Simulation summary

DFT (LDA) predicts that Ce$_3$Ga$_3$Ge$_2$O$_{10}$S$_3$ in P$\bar{6}$2c, hexagonal has a net magnetic moment μ of 0.14 μB/atom.
LC-ωPBE predicts that Pb$_2$MnO$_4$ (lead manganese oxide) in P$\bar{4}$2$_1$c, tetragonal (after r2SCAN+U structural relaxation) has a calculated band gap E$_g$ of 7.25 eV.
r2SCANh gives PrLuSe$_3$ (praseodymium lutetium selenide) in Cmcm, orthorhombic (remark: 4f levels left out) a calculated band gap E$_g$ of 1.25 eV. In experiments on it, the optical gap is 1.56 eV (at an unstated temperature, by diffuse reflectance).
RPBE predicts that cotunnite-type PbBr$_2$ in Pnma, orthorhombic has an atomic volume of 48.1 Å^3/atom. In experiments on it, the volume is 30.34 Å³/atom (diffraction).
RPBE gives half-Heusler MnNiSb in F-43m a longitudinal sound velocity of 4.69 km s⁻¹, a shear-wave speed of 2.53 km s⁻¹ and a θ$_D$ of 322 K. Experimentally, it has a Debye temperature of 312 K (bulk, from wave vector dependent scattering, inelastic neutron scattering).
BEEF-vdW gives WAl$_4$ intermetallic in Cm, monoclinic an atomic volume of 16.1 Å^3/atom.
LAK predicts that stibnite Sb$_2$S$_3$ in Pnma, orthorhombic has a formation energy per atom of -0.29 eV atom⁻¹. When Sb2S3 (Pnma) is measured, the formation enthalpy is -36 kcal/mol (298 K).
RPBE predicts that C15 CePt$_2$ has a formation energy per atom of -1.02 eV atom⁻¹.
BLYP predicts that orthorhombic BeSiN$_2$ in Pna2$_1$, orthorhombic has a formation energy per atom of -1.19 eV atom⁻¹.
AM05 predicts that SrFe$_2$As$_2$ (strontium iron arsenide) in I4/mmm, tetragonal has a formation energy per atom of -0.56 eV atom⁻¹.
MS2 predicts that CdCl$_2$ (cadmium chloride) in R$\bar{3}$m, rhombohedral (remark: without LO-TO splitting) has a highest Γ-point phonon frequency of 220 cm⁻¹.
vdW-DF-cx predicts that CsCuZrS$_3$ (cesium copper zirconium sulfide) in Cmcm, orthorhombic has a formation energy per atom of -1.39 eV atom⁻¹.